DFT results

Task: estimate the HSE06@PBE result for pyrochlore cadmium pyroantimonate (under biaxial strain of -3% in the (001) plane).
Answer: calculated VBM–CBM gap 2.05 eV

Q: What does r²SCAN give for Ag1 Cd1 (#227) (remark: without LO-TO splitting)?
A: The top zone-centre optical mode is 133 cm-1.

Q: What does PET-OMat-S (machine-learned potential) give for Ge1 Ni1 Pt1 Si1 (#6) (under biaxial strain of -2% in the (100) plane)?
A: The elastic strain energy is 6.535 meV/atom and the mean in-plane stress (negative in compression) is -3.714 GPa.

Task: estimate the GGA-PBEsol result for t-zirconia (+2% [110] uniaxial strain).
Answer: lattice constant a 3.614 angstrom, c 5.163 angstrom, theoretical density 6.070 g/cm3, mean distance to the closest neighbouring atom 2.083 angstrom, d_min(Zr–first shell) 2.083 angstrom and maximum first-shell bond length around zirconium 2.083 angstrom
Experiment gives unstrained ZrO2 (P42/nmc) a = 3.596, c = 5.177 Å (diffraction). Experiment gives unstrained ZrO2 (tetragonal, P42/nmc) a density of 6.09 g/cm³ (ceramic, Y2O3-stabilised).

Q: What does GGA-PBE give for stannite-type CZTSe (under biaxial strain of -2.4% in the (110) plane)?
A: The V/N is 23.3 Å³/atom.
As measured, unstrained Cu2ZnSnSe4 (I-42m) has a volume of 22.93 Å³/atom (diffraction).

Q: What does PBE+D3(BJ) give for Mo1 Se3 Te1 W1 (#156)?
A: The orientationally averaged effective hole mass (harmonic average) is 1.427 m_0.

Q: What does GGA-PBEsol give for a 2D sheet of As1 Ga2 Sb1 Se3 Te3 (remark: doubtful)?
A: The VBM depth below vacuum is 5.32 eV.

Q: What does GFN1-xTB (tight binding) give for As1 In6 P5 (#6)?
A: The B0 is 65 GPa.

Q: What does GGA-PBEsol give for Au1 Cd1 Li1 Sn1 (#216)?
A: The V/N is 18.8 Å³/atom.

Task: estimate the DFT-LDA result for Al7 Cu3 Ni4 (#156).
Answer: net spin moment 0.09 Bohr magnetons per atom

Task: estimate the PW91+SOC result for B2 TiPt.
Answer: V/N 16.1 Å³/atom
In experiments on it, the volume is 16.26 Å³/atom (diffraction).

Task: estimate the GGA-PBEsol result for gallium antimonide (GaSb) (#205) (remark: without LO-TO splitting).
Answer: top zone-centre optical mode 203 cm-1
Measurements on GaSb (zinc blende, F-43m) find a highest zone-centre phonon of 225.6 cm⁻¹ (Raman scattering).

Task: estimate the PET-OMat-S (machine-learned potential) result for L12-ordered Cu3Au (in the unit cell of Co3Au).
Answer: polycrystalline longitudinal elastic wave velocity vl 4.528 km s⁻¹, polycrystalline shear wave velocity 2.052 km s⁻¹ and Debye temperature derived from elastic moduli 295.5 K
Experimentally, unstrained Cu3Au (Pm-3m) has a Debye temperature of 285 K (calorimetric, ordered).

Task: estimate the PET-OMat-S+D3(BJ) (machine-learned potential) result for Ag1 Br4 Sc1 (#10).
Answer: lowest zone-center optical phonon frequency (negative if imaginary) 38.60 cm-1

Task: estimate the GGA-PBE result for magnesium metasilicate (MgSiO3) (#161) (+3% [0001] uniaxial strain).
Answer: elastic strain energy 7.562 meV/atom and uniaxial stress (tension positive) 9.581 GPa

Task: estimate the HSE06@PBE result for 2H-AuAlO2 (under biaxial strain of +0.5% in the (0001) plane).
Answer: calculated VBM–CBM gap 1.61 eV